We ran r²SCAN on monoclinic ordered ZnZr₀.₈₇₅Ti₀.₁₂₅N₂ in Pm, No. 6 and found that its high-frequency dielectric constant is 6.75, its minimum optical phonon frequency at q = 0 is 68 cm^-1, its max. Gamma-point phonon frequency (incl. LO/TO splitting) is 761 cm^-1 and its average frequency ω_avg of the polar lattice vibrations is 300 cm^-1. We ran r²SCAN on monoclinic sodium silver gold selenide Na₂AgAuSe₂ in C2/m, No. 12 and found that its high-frequency dielectric constant is 4.82, its minimum optical phonon frequency at q = 0 is 41 cm^-1 and its max. Gamma-point phonon frequency (incl. LO/TO splitting) is 254 cm^-1. When HBO2 in P21 is calculated with r²SCAN, the high-frequency dielectric constant is 2.72, the minimum optical phonon frequency at q = 0 is 153 cm^-1 and the max. Gamma-point phonon frequency (incl. LO/TO splitting) is 3082 cm^-1. When hexagonal SrGa₂As₂O in P6₃mc, No. 186 is calculated with r²SCANh, the high-frequency dielectric constant is 7.72, the minimum optical phonon frequency at q = 0 is 41 cm^-1 and the max. Gamma-point phonon frequency (incl. LO/TO splitting) is 659 cm^-1. When monoclinic As₂O₃ in P2₁, No. 4 is calculated with r²SCAN, the high-frequency dielectric constant is 3.65. We ran r²SCAN on rhombohedral W₃Si₂O₁₃ in R3̄, No. 148 and found that its high-frequency dielectric constant is 4.51, its minimum optical phonon frequency at q = 0 is -156 cm^-1, its max. Gamma-point phonon frequency (incl. LO/TO splitting) is 1280 cm^-1, its max. principal BEC of W is 11.84 e and its greatest of the three principal refractive indices is 2.23. We ran r²SCANh on monoclinic CsRb₂Hf₃Ge₃TaO₁₆ in Cm, No. 8 and found that its high-frequency dielectric constant is 2.48, its minimum optical phonon frequency at q = 0 is 3 cm^-1 and its max. Gamma-point phonon frequency (incl. LO/TO splitting) is 893 cm^-1. We ran r²SCAN on rhombohedral sodium tin bromide NaSnBr₃ in R3c, No. 161 and found that its high-frequency dielectric constant is 4.12. When triclinic K₃As₄OBr₂Cl₄F₇ in P1, No. 1 is calculated with HSE06, the high-frequency dielectric constant is 2.51, the minimum optical phonon frequency at q = 0 is 20 cm^-1 and the max. Gamma-point phonon frequency (incl. LO/TO splitting) is 797 cm^-1. When cubic calcium lanthanum antimonide Ca₃LaSb₃ in P2₁3, No. 198 is calculated with HSEsol, the high-frequency dielectric constant is 11.81, the minimum optical phonon frequency at q = 0 is 53 cm^-1 and the max. Gamma-point phonon frequency (incl. LO/TO splitting) is 201 cm^-1. We ran r²SCANh on La2GeP2O2 in P-4m2 and found that its high-frequency dielectric constant is 8.34, its minimum optical phonon frequency at q = 0 is 76 cm^-1 and its max. Gamma-point phonon frequency (incl. LO/TO splitting) is 575 cm^-1. When tetragonal Zr₃SiO₈ in I4̄2m, No. 121 is calculated with r²SCAN, the high-frequency dielectric constant is 4.62, the minimum optical phonon frequency at q = 0 is 131 cm^-1, the max. Gamma-point phonon frequency (incl. LO/TO splitting) is 926 cm^-1 and the average frequency ω_avg of the polar lattice vibrations is 201 cm^-1. When CaGe3Se4 in P1 is calculated with B3LYP, the high-frequency dielectric constant is 9.10, the minimum optical phonon frequency at q = 0 is 62 cm^-1 and the max. Gamma-point phonon frequency (incl. LO/TO splitting) is 226 cm^-1. We ran r²SCANh on rhombohedral sodium bismuth titanium oxide NaBiTi₂O₆ in R3, No. 146 and found that its high-frequency dielectric constant is 5.53, its minimum optical phonon frequency at q = 0 is 87 cm^-1 and its max. Gamma-point phonon frequency (incl. LO/TO splitting) is 847 cm^-1. We ran r²SCANh on PbBiZrNbO7 in P41 and found that its high-frequency dielectric constant is 5.21, its minimum optical phonon frequency at q = 0 is 18 cm^-1 and its max. Gamma-point phonon frequency (incl. LO/TO splitting) is 850 cm^-1. When orthorhombic In₂W₃O₁₂ is calculated with r²SCAN, the high-frequency dielectric constant is 2.80, the minimum optical phonon frequency at q = 0 is 17 cm^-1 and the max. Gamma-point phonon frequency (incl. LO/TO splitting) is 1031 cm^-1. When monoclinic BaGeAs₈O₁₂F₆ in P2/m, No. 10 is calculated with HSE06, the high-frequency dielectric constant is 2.73, the minimum optical phonon frequency at q = 0 is -42 cm^-1 and the max. Gamma-point phonon frequency (incl. LO/TO splitting) is 819 cm^-1. When monoclinic NaBiNb₄O₄F₁₆ in C2, No. 5 is calculated with r²SCANh, the high-frequency dielectric constant is 2.61, the minimum optical phonon frequency at q = 0 is 34 cm^-1 and the max. Gamma-point phonon frequency (incl. LO/TO splitting) is 1009 cm^-1. We ran HSE06, on the structure from r²SCAN+U on monoclinic FeNbO4 in P2/c and found that its high-frequency dielectric constant is 5.56. When triclinic manganese gallium vanadium oxide MnGaV₂O₈ in P1̄, No. 2 is calculated with HSE06, on the structure from r²SCAN+U, the high-frequency dielectric constant is 4.79. We ran r²SCAN on orthorhombic Te₂SeO₇ in Pmn2₁, No. 31 and found that its high-frequency dielectric constant is 3.97. When 4H-SiC is calculated with r²SCAN, the high-frequency dielectric constant is 6.62, the minimum optical phonon frequency at q = 0 is 200 cm^-1, the max. Gamma-point phonon frequency (incl. LO/TO splitting) is 978 cm^-1 and the average frequency ω_avg of the polar lattice vibrations is 795 cm^-1. In the lab, SiC (P63mc) shows an electronic permittivity of 6.78 (4-layer polytype, along c, fit to measured refractive indices). We ran HSE06, on the structure from r²SCAN+U on BaSr3Mn4O12 in P-3m1 and found that its high-frequency dielectric constant is 5.35. When hexagonal rubidium copper arsenide Rb₅CuAs₂ in P6₃/mmc, No. 194 is calculated with r²SCAN, the high-frequency dielectric constant is 5.70.